Simulation summary

When Ba2TiNbO6 (P4/mmm, #123) is calculated with r²SCAN, the lattice constant a is 5.722 Å and the lattice constant c is 4.059 Å.
In the lab, MgSiN2 (Pna21) shows a = 5.271, b = 6.469, c = 4.984 Å (10 K, time-of-flight neutron powder diffraction, on the paper's own axes) and a density of 3.12 g/cm³ (X-ray density, X-ray powder diffraction). We ran GGA-PBE on orthorhombic MgSiN2 (Pna21) and found that its lattice constant a is 5.313 Å, its lattice constant b is 6.501 Å, its lattice constant c is 5.031 Å, its density is 3.073 g/cm³, its mean distance to the nearest neighbour is 1.837 Å and its shortest distance between two atoms is 1.746 Å.
When a substitutional Sb dopant (SbSe) in elemental selenium (P3121, #152) (5.56% Sb-doped) is calculated with PBE+D3(BJ), the lattice constant a is 4.049 Å, the lattice constant c is 5.156 Å, the mean distance from the doped site to its 2 nearest neighbours is 2.661 Å and the change in volume per atom is -0.492 %.
When a Ge-on-Al substitution (GeAl) in Pt6ZnAl (P4/mmm, #123) (substitution level 1/4) is calculated with GGA-PBEsol, the lattice constant a is 3.883 Å, the lattice constant c is 7.739 Å, the mean distance from the doped site to its 12 nearest neighbours is 2.753 Å and the change in volume per atom is 0.371 %.
When a Hg-on-Ga substitution (HgGa) (next to 3 As and 1 Sb) in In2GaSbAs2 (P3m1, #156) (substitution level 1/6) is calculated with r²SCAN, the lattice constant a is 4.336 Å, the lattice constant c is 21.27 Å, the mean distance from the doped site to its 4 nearest neighbours is 2.733 Å and the change in volume per atom is 0.555 %.
We ran GGA-PBE on a Si-on-In substitution (SiIn) (site 1 of 2) in In2AlGaSb4 (R3m, #160) (substitution level 1/8) and found that its lattice constant a is 4.539 Å, its lattice constant c is 44.34 Å, its mean distance from the doped site to its 4 nearest neighbours is 2.681 Å and its change in volume per atom is -0.914 %.
Experiment gives SrHfO3 (Pm-3m) a = 4.08 Å (E2_1 (perovskite type)). Experiment gives SrHfO3 (perovskite) a density of 7.74 g/cm³ (from unit-cell volume). When cubic strontium hafnium oxide is calculated with GGA-PBE, the lattice constant a is 4.138 Å, the density is 7.359 g/cm³, the mean distance to the nearest neighbour is 2.241 Å and the mean distance from Hf to its 6 nearest neighbours is 2.069 Å.
When Ga substituting for Si (site 4 of 7) in SnSi7C4Ge4 (P3m1) (14.3% Ga) is calculated with GGA-PBEsol, the lattice constant a is 3.522 Å, the lattice constant c is 24.24 Å, the mean distance from the doped site to its 3 nearest neighbours is 2.086 Å and the change in volume per atom is 1.802 %.
When Cd4Mg2S3Se3 (P-3m1, #164) is calculated with GGA-PBE, the lattice constant a is 3.905 Å and the lattice constant c is 19.30 Å.
We ran GGA-PBE on Cd2SSe (R-3m) and found that its lattice constant a is 3.973 Å and its lattice constant c is 19.50 Å.
As measured, AuCuSn2 (P-3m1) has a = 4.26, c = 5.269 Å (single crystal, X-ray diffraction). When AuCuSn2 (P-3m1) is calculated with GGA-PBEsol, the lattice constant a is 4.231 Å, the lattice constant c is 5.234 Å, the density is 10.19 g/cm³, the mean distance to the nearest neighbour is 2.667 Å and the shortest distance between two atoms is 2.617 Å.
We ran GGA-PBEsol on GaAlPSb (R3m) and found that its lattice constant a is 4.089 Å, its lattice constant c is 20.14 Å, its density is 4.261 g/cm³, its mean distance to the nearest neighbour is 2.437 Å and its shortest distance between two atoms is 2.362 Å.
When ZrSiC2 (R3m, #160) is calculated with GGA-PBEsol, the lattice constant a is 3.286 Å, the lattice constant c is 16.86 Å, the density is 4.529 g/cm³, the mean distance to the nearest neighbour is 1.972 Å and the shortest distance between two atoms is 1.899 Å.
Experimentally, BN (R3m) has a = 2.504, c = 10 Å (r-BN, 298 K, X-ray structural analysis) and a density of 2.25 g/cm³ (rhombohedral). When r-boron nitride (R3m, #160) is calculated with rev-vdW-DF2, the lattice constant a is 2.513 Å, the lattice constant c is 9.740 Å, the density is 2.321 g/cm³, the mean distance to the nearest neighbour is 1.451 Å and the mean spacing of the layers is 3.247 Å.
Experiment gives Li2Te (Fm-3m) a = 6.517 Å and a density of 3.39 g/cm³ (fluorite, X-ray). When antifluorite dilithium telluride (Fm-3m, #225) is calculated with GGA-PBEsol, the lattice constant a is 6.447 Å, the density is 3.506 g/cm³, the mean distance to the nearest neighbour is 2.792 Å and the shortest distance between two atoms is 2.792 Å.
When Sb substituting for Mo (site 2 of 4) in Mo4S3Se3Te2 (P3m1) (25% Sb) is calculated with r²SCAN+D3(BJ), the lattice constant a is 3.400 Å, the lattice constant c is 26.21 Å, the mean distance from the doped site to its 6 nearest neighbours is 2.616 Å and the change in volume per atom is 6.326 %.
In experiments on NbSe2 (P-6m2), a = 3.44, c = 25.24 Å (diffraction) and the density is 6.28 g/cm³ (layered hexagonal). When 4H-NbSe2 (P-6m2) is calculated with PBE+D3(BJ), the lattice constant a is 3.424 Å, the lattice constant c is 24.49 Å, the density is 6.701 g/cm³, the mean distance to the nearest neighbour is 2.592 Å and the mean spacing of the layers is 6.123 Å.
We ran GGA-PBE on ordered W0.5Mo0.5 (Cmmm, #65) and found that its lattice constant a is 3.174 Å, its lattice constant b is 4.497 Å, its lattice constant c is 13.42 Å, its density is 14.55 g/cm³, its mean distance to the nearest neighbour is 2.739 Å and its shortest distance between two atoms is 2.732 Å.
We ran GGA-PBEsol on InAlN2 (P3m1) (under +1.6% of biaxial strain in the (0001) plane (on the ordered crystal's own axes)) and found that its lattice constant a is 3.360 Å and its lattice constant c is 5.397 Å.
When InAlAsSb (P3m1) is calculated with GGA-PBEsol, the lattice constant a is 4.327 Å and the lattice constant c is 7.088 Å.
We ran GGA-PBEsol on a Ti-on-W substitution (TiW) in ordered W0.5Mo0.5N (P63/mmc, #194) (substitution level 1/8) and found that its lattice constant a is 2.831 Å, its lattice constant c is 11.35 Å, its mean distance from the doped site to its 6 nearest neighbours is 2.123 Å and its change in volume per atom is -0.607 %.
When ordered ZnS0.8Se0.2 (Cm, #8) is calculated with GGA-PBEsol, the lattice constant a is 6.626 Å, the lattice constant b is 3.825 Å and the lattice constant c is 15.82 Å.
In experiments on Zn2SnO4 (spinel, Fd-3m), the density is 6.393 g/cm³ (X-ray density). When dizinc stannate (Pbam, #55) is calculated with r²SCAN, the lattice constant a is 5.198 Å, the lattice constant b is 9.592 Å, the lattice constant c is 3.259 Å, the density is 6.407 g/cm³, the mean distance to the nearest neighbour is 1.957 Å and the shortest distance between two atoms is 1.933 Å.
We ran r²SCAN on ordered CdSe0.75S0.25 (P-43m, #215) and found that its lattice constant a is 6.074 Å.